DFT results

Formula & Symmetry & System & expt. & Theory & Remark & Result \\
\hline
KB2SbO6 & R-3 & molybdenum replacing antimony (Mo_Sb), 1 of 4 replaced & - & r²SCAN & doubtful: two programs disagree under PBEsol & substitution energy E_sub -1.07 eV \\
Nb4SbSe8(001) & F-43m & d_slab = 15.8 Å & - & optB88-vdW & - & vacuum work function 5.04 eV \\
Ir3CoSi2(110) & Pmc2_1 & d_slab = 3.5 Å & - & GGA-PBEsol & - & DOS near EF (about ±0.2 eV) 1.333 states/eV per atom; spin polarisation of the electronic states near the Fermi level -28.24 %; largest on-site spin moment 1.611 Bohr magnetons \\
Cu3BiS4 & I-42m & neutral interstitial hydrogen (H_i), 32-atom host supercell & - & AM05 & - & DOS near EF (about ±0.4 eV) 0.542 states/eV per atom \\
BaSrGeO4 & P21/m & La substituting for Ba, 25% La & - & r²SCAN & doubtful: the result may have an error that comes from the set-up or the analysis & average distance from the dopant site to its 8 nearest neighbors 2.698 Å \\
SrCaCr2O8 & I-4m2 & (100) surface, 7.4 Å film & - & HSE & - & E_surf 0.26 J/m² \\
InGaPSb & P3m1 & silicon replacing phosphorus (Si_P), with 25% silicon & - & rSCAN & - & DOS near EF (about ±0.4 eV) 0.153 states/eV per atom \\
BaO2 (barium peroxide) & Cmce & neutral oxygen vacancy (V_O) (site 2 of 2), 24-atom host supercell & - & HSE12s & - & calculated largest gap near EF 4.542 eV; calculated occupied-unoccupied gap 4.542 eV \\
BaOsCoO6 & P312 & neutral Co interstitial, 27-atom cell & - & r²SCAN+rVV10 & - & total magnetic moment per cell 0.000 Bohr magnetons; largest on-site spin moment 0.029 Bohr magnetons \\
HfAgZn14 & Amm2 & neutral zinc vacancy (V_Zn) (next to 1 Ag, 1 Hf and 12 Zn), 32-atom host supercell & - & r²SCAN & - & DOS near EF (about ±0.4 eV) 0.299 states/eV per atom \\
Sc4CoSb & C2/c & - & - & r²SCAN+rVV10 & - & volume 21.5 Å3/atom \\
AgTeI & C2/m & - & - & LAK & doubtful: it includes the strain energy of another functional's geometry & ΔHf -0.31 eV/atom \\
RuNiSi & Pnma & - & - & HSE12s & - & calculated energy gap 0.00 eV \\
HfTe(11-20) & P-6m2 & d_slab = 11.1 Å & - & r²SCAN & - & E_surf 1.08 J/m² \\
Ba2AuCu(11-20) & R3m & d_slab = 11.4 Å & - & GGA-PBEsol & - & calculated energy gap 0.00 eV \\
Sr2IrNiO6 & I4/m & lutetium replacing strontium (Lu_Sr), 1 of 8 replaced & - & GGA-PBEsol & - & DOS near EF (about ±0.4 eV) 0.578 states/eV per atom; spin polarisation of the electronic states near the Fermi level -12.58 %; total magnetic moment per cell 17.02 Bohr magnetons; largest on-site spin moment 1.575 Bohr magnetons \\
BaMgAuSi2 & F222 & - & - & GGA-PBEsol & doubtful: it relaxed to a cell whose proportions differ from the given one's by over 8% & DOS near EF (about ±0.4 eV) 0.287 states/eV per atom \\
Ni2AuIn(10-10) & P6mm & d_slab = 10.2 Å & - & GGA-PBEsol & - & DOS near EF (about ±0.2 eV) 0.718 states/eV per atom \\
MnFe2Pt2Ni5 & P4/mmm & copper replacing nickel (Cu_Ni) (next to 4 Fe, 4 Ni and 4 Pt), with 20% copper & - & PBEsol+DMFT & - & largest lasting magnetic moment of any d shell in the paramagnetic regime 3.328 Bohr magnetons; largest instantaneous d-shell magnetic moment 3.529 Bohr magnetons \\
Y2TiPd9 & P4/mmm & neutral palladium on the yttrium site (Pd_Y), 24-atom host supercell & - & r²SCAN & - & DOS near EF (about ±0.4 eV) 0.568 states/eV per atom \\
Zr2Cu2Zn & P4/mbm & neutral Zn vacancy, 30-atom cell, from the pure elements & - & r²SCAN+SOC & doubtful: it includes the strain energy of another functional's geometry & E_form 2.70 eV \\
delafossite YCuO2 & R-3m & Rh substituting for Cu, 14.3% Rh & - & vdW-DF-cx & - & total magnetic moment per cell 2 Bohr magnetons \\
Sc4SeS3 & Cmmm & phosphorus replacing sulfur (P_S) (site 1 of 2), 1 of 12 replaced & - & GGA-PBEsol & - & substitution energy E_sub 0.56 eV \\
UPO4Cl(001) & Cmcm & d_slab = 7.0 Å & - & MS-PBEl & doubtful: it includes the strain energy of another functional's geometry & E_surf 0.26 J/m² \\
Mn2FeSn3 & Cmmm & aluminum replacing tin (Al_Sn) (site 1 of 2), 1 of 18 replaced & - & r²SCAN+rVV10 & - & DOS near EF (about ±0.4 eV) 0.535 states/eV per atom; spin polarisation of the electronic states near the Fermi level -12.75 %; total magnetic moment per cell 50.84 Bohr magnetons; largest on-site spin moment 3.506 Bohr magnetons \\
ScCr6Ge6(10-11) & P6/mmm & d_slab = 7.6 Å & - & LDA & doubtful: the cells may be in different spin or electronic states, so their differences needn't come from the stated change & total magnetic moment per atom 0.33 μB/atom \\
chalcopyrite magnesium silicon phosphide & - & bismuth replacing silicon (Bi_Si), 1 of 10 replaced & - & r²SCAN & - & total magnetic moment per cell 1 Bohr magnetons; largest on-site spin moment 0.115 Bohr magnetons \\
TiCo2Al2 & I4/mmm & - & - & PBEsol+DMFT & - & largest lasting magnetic moment of any d shell in the paramagnetic regime 0.564 Bohr magnetons; largest instantaneous d-shell magnetic moment 1.659 Bohr magnetons \\
ScIn3GaN5 & R3m & neutral nitrogen vacancy (V_N) (next to 1 Ga and 3 In), pure-element reservoirs, 30-atom supercell & - & r²SCAN+D3(BJ) & doubtful: it includes the strain energy of another functional's geometry & E_form 2.19 eV \\
SrCa7 & Fm-3m & lanthanum replacing strontium (La_Sr), 1 of 4 replaced & - & r²SCAN & - & a-axis length 11.23 Å; average distance from the dopant site to its 12 nearest neighbors 3.913 Å; change in average atomic volume -1.087 % \\
ScPdSi & Pnma & - & band gap 0 eV (a metal, no gap) & HSE & - & calculated energy gap 0.00 eV \\
Mo4Se3Te5 & Cm & - & - & rev-vdW-DF2 & - & volume 23.7 Å3/atom \\